First-principles data

Crystal; Space group; Case; Functional; Computed E_gap [eV]; lab value
CdTe; Pmmn, #59; (001) surface, thickness t = 13.8 Å; N12; 0.0; bulk CdTe (phase not stated): band gap = 1.5 eV (bulk crystal)
InRuMg₂; P6₃/mmc, #194; (0001) surface, thickness t = 4.2 Å; HSE06; 0.0; -
CuTiZr; -; thin (110)-oriented layer, about 9 Å thick, with silver in place of the outermost copper; PBEsol+DMFT; 0.0; -
CsHS; I4/m; (101) surface, 12.0 Å film; PBEsol; 3.3; -
IrLaCa₂; Pnma, #62; (010) surface, thickness t = 4.8 Å; HSE06; 0.0; -
PtNbSi; Pnma, #62; (001) surface, thickness t = 11.0 Å; r2SCAN+rVV10; 0.0; -
Sr2SnO4; Cmce; -; HSE06; 4.7; optical gap = 4.6 eV (roughly, at an unstated temperature, by optical absorption)
ScVO3; Pnma; -; HSE06; 2.4; -